First-principles data

crystal, space group, system, functional, V/N [A^3/atom], experimental value
Ag8Pb, "I4/mmm, No. 139", -, MACE-MPA-0 (machine-learned potential), 19.2, -
CuPtCo2O4, P2/m, -, DFT-PBEsol, 9.9, -
MnFeIr2Co2In2, "P-4m2, No. 115", -, DFT-PBEsol, 14.1, -
NiGaSe2, "Amm2, No. 38", -, DFT (r2SCAN), 20.8, -
CrZn3, I4/mmm, no spin, DFT (r2SCAN), 13.1, -
In5GaAl2Sb8, "Cm, No. 8", +2% biaxial strain in the (001) plane, PET-OMat-S (machine-learned potential), 27.4, -
BaPb3, "R-3m, No. 166", +0.8% biaxial strain in the (0001) plane, DFT-PBEsol, 32.8, -
CaLiGa3, "I-4m2, No. 119", -3% uniaxial strain along [100], DFT (LDA), 18.0, -
D019 Fe3Ga, -, +1.5% biaxial strain in the (0001) plane, DFT-PBEsol, 11.8, unstrained Fe3Ga (Pm-3m): volume 12.45 Å³/atom (diffraction)
Fe6PtPd, "Fm-3m, No. 225", +1% uniaxial strain along [001], MACE-MPA-0 (machine-learned potential), 13.0, -
TaCu, "Pm-3m, No. 221", -, DFT (r2SCAN), 14.8, -
W3Se4STe, Cm, at 1 GPa, GFN1-xTB (tight binding), 18.2, -
2H-barium nickel trioxide, -, +1% biaxial strain in the (0001) plane, hybrid DFT (HSE06), 13.4, unstrained BaNiO3 (P63/mmc): volume 13.20 Å³/atom (diffraction)
Ba4ZnCd, "P4/nmm, No. 129", -, DFT-PBEsol, 41.7, -
Co2IrNi3Ga2, "P-4m2, No. 115", +0.75% biaxial strain in the (001) plane, DFT-PBEsol, 11.6, -
Ga5Al3TeSe7, P3m1, -0.75% biaxial strain in the (0001) plane, HSE06+D3, 25.6, -
AgCd2GaO4, "Ama2, No. 40", -, DFT-PBEsol, 14.8, -
Cs2CaPbBr6, "Fm-3m, No. 225", -, B3LYP, 42.2, -
MgIn2Te4, I422, at 4 GPa, DFT (LDA), 28.0, -
Ga7AlTeSe7, "P3m1, No. 156", -0.5% uniaxial strain along [1-100], rev-vdW-DF2, 25.6, -
Pb2SeTe, "P-3m1, No. 164", -, DFT (r2SCAN), 39.7, -
TaVSi3C5, "P3m1, No. 156", -, DFT-PBEsol, 11.2, -
In6AsSb5, Pmm2, -, DFT (LDA), 32.9, -
stannite AZTS, -, at 1.5 GPa, DFT-PBEsol, 21.7, -